DFT results

When orthorhombic Rb₂Cu₂HfS₄ (space group C222) (+3% strain applied along the [001] axis) is calculated with AM05, the total energy per atom referenced to zero strain is 4.405 meV per atom and the applied uniaxial stress (σ > 0 for tension) is 1.945 GPa.
When rhombohedral Ba₂CuAl₂ (space group R3̄m) is calculated with HSE12, the theoretical energy gap is 0.00 eV.
We ran r²SCAN on monoclinic PbCdSn₂Se₄ (space group C2/m) (under biaxial strain of +3% in the (010) plane) and found that its total energy per atom referenced to zero strain is 11.27 meV per atom and its average in-plane stress (tensile positive) is 2.030 GPa.
We ran GGA-PBEsol on ZnSn2O5 (space group Cmcm) and found that its ΔEf is -1.60 eV per atom.
We ran SevenNet-l3i5 (machine-learned potential) on InNiVBr6 (space group P312) (remark: not the ground state; doubtful: it relaxed to a cell whose proportions differ from the given one's by over 8%; without LO-TO splitting) and found that its ω_max(Γ) is 224 1/cm.
When trigonal MgZn₂O₃ (space group P31m) is calculated with HSE06+BSE, the n_BSE(589 nm) is 2.060.
We ran sX-LDA on Mg7ZnO8 (space group R-3m) and found that its theoretical direct band gap is 5.366 eV.
When monoclinic Ba₂InSi₃ (space group Cm) is calculated with PET-OMat-S (machine-learned potential), the bulk modulus B is 32 GPa.
We ran PET-OMAD-S+D3(BJ) (machine-learned potential) on tetragonal MgCaTe₂ (space group P4/mmm) and found that its average volume per atom is 27.2 Å³/atom.
When B2 YCd (space group Pm-3m) is calculated with GGA-PBEsol, the density of electronic states g(E) within roughly 0.2 eV on either side of the Fermi level is 1.150 states/eV per atom, the ⟨vF⟩ is 3.045 10⁵ m/s, the polarization-averaged intraband plasma energy is 4.048 eV and the ρ × λ (directional average) is 11.85 10⁻¹⁶ Ω m².
We ran r²SCAN on monoclinic Bi₂S₃ (space group P2₁/m) and found that its theoretical energy gap is 1.51 eV. When Bi2S3 (orthorhombic, Pnma) is measured, the band gap is 1.3 eV.
We ran GGA-PBEsol on trigonal RbGeAs (space group P3m1) and found that its bulk modulus B is 33 GPa.